Computed values

DFT-HSE06 predicts that RhCu<sub>2</sub> [No. 71] has a computed band gap of 0.00 eV. DFT-r2SCAN gives ordered Mg<sub>0.8</sub>Zn<sub>0.2</sub>Se [No. 160] (uniaxially strained by +3% along [1-100]) a computed minimum direct energy gap of 2.398 eV. vdW-DF-cx gives Ta<sub>2</sub>FeCoNi<sub>4</sub> [No. 65] a computed band gap of 0.00 eV. B1WC predicts that Cs2Na2Mg4SbAs3 [I4mm] (-1.2% biaxial strain in the (001) plane) has a computed minimum direct energy gap of 1.631 eV. DFT-r2SCAN gives ScAlSi [No. 109] an average volume per atom of 18.4 Å3/atom. DFT-PBEsol gives Zr<sub>2</sub>AlC [No. 160] an enthalpy of formation of -0.69 eV/atom. PET-OMat-S (machine-learned potential) predicts that CuGaSn [No. 69] has an enthalpy of formation of 0.01 eV/atom. DFT-r2SCAN gives InGa<sub>2</sub>AlAsSb<sub>3</sub> [No. 8] an average distance d<sub>avg</sub> from Ga to the 4 nearest atoms of 2.633 angstrom and an average distance d<sub>avg</sub> from In to the 4 nearest atoms of 2.741 angstrom. TPSS gives V2TiMoSi4 [Pmm2] an average volume per atom of 13.8 Å3/atom. DFT-HSE06 gives Co<sub>5</sub>In [No. 189] a density of states N(E) averaged over approximately E<sub>F</sub> ± 0.2 eV of 0.288 states/eV per atom, a near-E<sub>F</sub> spin polarization of -22.57 % and a maximum site-projected spin moment of 2.047 μB. rev-vdW-DF2 gives Pb5Si3 [Cm] an average volume per atom of 33.7 Å3/atom. DFT-r2SCAN gives Hg<sub>2</sub>GeSiBi<sub>4</sub> [No. 82] an average volume per atom of 34.5 Å3/atom. PET-MAD-S 1.6 (machine-learned potential) predicts that CsInZrF<sub>6</sub> [No. 5] (remark: without LO-TO splitting) has a highest phonon wavenumber at q = 0 (without LO–TO splitting) of 564 cm⁻¹. M06-SX predicts that BaSiF [R-3m] has a computed minimum direct energy gap of 0.501 eV. OFR2 gives TaAs<sub>2</sub> (tantalum diarsenide) [No. 181] a density of states N(E) averaged over approximately E<sub>F</sub> ± 0.2 eV of 0.540 states/eV per atom. optB86b-vdW gives Hf2TiCN [R3m] a density of states N(E) averaged over approximately E<sub>F</sub> ± 0.2 eV of 0.679 states/eV per atom. DFT-HSE06 predicts that MgScSe<sub>2</sub> [No. 166] has an average volume per atom of 20.3 Å3/atom. DFT-r2SCAN predicts that MoGeSi [No. 15] has a calculated density of 7.651 g/cm^3, an average nearest-neighbor distance of 2.571 angstrom, an a-axis length of 4.683 angstrom, a lattice parameter b of 8.315 angstrom, a lattice parameter c of 4.964 angstrom and an interaxial angle β in the conventional cell of 118.0 deg. DFT-r2SCAN predicts that CsRb2Au3Sb2 [R-3m] has a static ε<sub>r</sub> of 12.9. DFT-PBEsol gives WIn<sub>2</sub>BiO<sub>8</sub> [No. 65] a lowest optical phonon frequency at Γ (imaginary shown as negative) of 42.07 cm⁻¹. DFT-PBEsol gives TeO3 [R-3c] (+0.8% uniaxial strain along [0001]) (remark: doubtful: two programs disagree under PBEsol) a computed minimum direct energy gap of 1.200 eV. AM05 gives Ta<sub>2</sub>Nb<sub>2</sub>CN [No. 156] ((11-20) plane strained biaxially by +2%) a density of states N(E) averaged over approximately E<sub>F</sub> ± 0.2 eV of 0.383 states/eV per atom, a total energy per atom referenced to zero strain of 16.38 meV/atom and a half-trace of the in-plane stress tensor (compression negative) of 9.686 GPa. DFT-r2SCAN gives Ta<sub>2</sub>C (tantalum hemicarbide) [No. 162] an average volume per atom of 13.8 Å3/atom. When Ta2C (P-3m1) is measured, the volume is 13.77 Å³/atom (293 K, diffraction). DFT-PBEsol gives HfTi<sub>2</sub>Rh<sub>3</sub>Ni<sub>2</sub>B [No. 38] an enthalpy of formation of -0.75 eV/atom.